Calculated properties

## orthorhombic CoCu (space group Cmmm), P = 2 GPa
MEAM (force field) results
volume per atom: 11.6 Å³ per atom

## cubic Cu3AsS4 (space group P-43m), -1.6% (001) biaxial strain
GGA-PBEsol results
volume per atom: 17.7 Å³ per atom
observed: unstrained Cu3AsS4 (Pmn21): volume 18.27 Å³/atom (diffraction)

## orthorhombic Y3GaO6 (space group Cmc21), P = 5 GPa
PET-OMAD-S (machine-learned potential) results
volume per atom: 12.6 Å³ per atom

## rhombohedral BaPb2Nb2O8 (space group R3m)
LDA results
volume per atom: 15.9 Å³ per atom

## trigonal MgBi2O6 (space group P-31m)
MACE-MPA-0 (machine-learned potential) results
volume per atom: 13.6 Å³ per atom

## antiperovskite tetracobalt nitride, +2.25% (001) biaxial strain
AM05 results
volume per atom: 10.1 Å³ per atom

## rhombohedral Ba3ZnO4 (space group R-3c)
GGA-PBEsol results
volume per atom: 18.1 Å³ per atom

## tetragonal cesium sodium scandium chloride (Cs2NaScCl6) (space group P4/mmm), P4/mmm configuration, 67% heteroatomic pairs
r²SCAN results
volume per atom: 29.3 Å³ per atom